First-principles data

CaPbAlTaO6 (space group R3) | r²SCAN | volume 12 Å³ per atom
monoclinic strontium tellurite (space group P21/m) | r²SCAN+rVV10 | volume 16 Å³ per atom [experiment: SrTeO3 (C2): volume 17.89 Å³/atom (295 K, diffraction)]